Calculated properties

Task: estimate the HSEsol result for HfSe4Sn (#11).
Answer: calculated lowest direct bandgap 1.632 eV

Q: What does r2SCAN give for Ag2Ga2La3NiSn (#38)?
A: The average distance between Ga and its 12 nearest neighbours is 3.134 Å.

Q: What does PBEsol give for the ordered CdS0.5Se0.5(110) surface (#141) (5.9 Å thin film)?
A: The work function φ is 5.03 eV.

Experimentally, CsPtF6 (R-3) has a highest zone-centre phonon of 636 cm⁻¹ (Raman).
Task: estimate the PET-MAD-S 1.6 (machine-learned potential) result for CsPtF6 (R-3m) (remark: without LO-TO splitting).
Answer: highest optical phonon frequency at Γ 625 1/cm

Q: What does r2SCAN give for Cu substituting for Zn in ZnTa2N4 (I41/amd) (1 in 4) (remark: doubtful: the moment doesn't fit the electron count, so bands are partly filled on this k-mesh)?
A: The calculated widest band gap in the vicinity of the Fermi level is 0.209 eV and the calculated HOMO-LUMO gap is 0.000 eV.

Task: estimate the PBEsol result for antimony at the niobium position (Sb_Nb) in cubic Laves phase Co2Nb (1/8 substitution).
Answer: DOS near E_F (about ±0.4 eV) 1.457 states/eV per atom

Task: estimate the PBEsol result for ordered ZnSi0.75Ge0.25As2 (#5).
Answer: heat of formation -0.11 eV atom⁻¹

Task: estimate the HSE06 result for ordered Zn0.875Hg0.125Se0.25Te0.5S0.25 (#1) (remark: doubtful: it includes the strain energy of another functional's geometry).
Answer: ΔH_mix relative to Zn4SeTe2S (Cm) and Hg4SeTe2S (Cm) 1.004 meV atom⁻¹